| Formula | Space group | Case | Functional | Remark | Result | expt. |
|---|---|---|---|---|---|---|
| (100) intermetallic MgLaPt surface | P4/nmm, #129 | 4.2 Å slab | HSE06 | doubtful | E$_{vac}$ − E$_F$ 2.3 eV | - |
| Rb2PuCl6 | P-3m1 | (10-10) surface, 12.5 Å film | PBEsol+SOC | - | maximum local spin moment 3.829 μB; magnitude of the largest atomic orbital magnetic moment 3.084 μB | - |
| tungsten chromium nitride W$_3$Cr$_2$N$_5$ | P-6m2, #187 | - | LDA | - | DOS near E$_F$ (about ±0.4 eV) 0.666 states/eV per atom | - |
| (101) intermetallic Zr$_4$RuRh surface | P4/mmm, #123 | 9.4 Å slab | r2SCAN | - | calculated energy gap 0.0 eV | - |
| CdZn3O4 | Pm | In substituting for Cd (site 2 of 2), 1 in 4 | HSE06 | - | calculated widest gap in the density of states around E$_F$ 1.355 eV; calculated energy separation between the highest filled and lowest empty states 0.000 eV | CdZn3O4 (alloy, P63mc): band gap 2.46 eV (film, near-band-edge luminescence) |
| Na$_4$Zn$_2$FeCuF$_{12}$ | Cm, #8 | - | PBEsol+DMFT | - | largest paramagnetic-state d-shell local moment at long times 3.888 μB; instantaneous d-shell moment (maximum over sites) 3.901 μB | - |
| (100) intermetallic Nb$_6$PtGa surface | I4/mmm, #139 | 9.5 Å slab | HSE12s | - | E$_{vac}$ − E$_F$ 4.6 eV | - |
| ε-tantalum nitride | P-62m, #189 | La$_{\mathrm{Ta}}$ (6-fold site), site fraction 1/18 | PBEsol | - | DOS near E$_F$ (about ±0.4 eV) 0.139 states/eV per atom | - |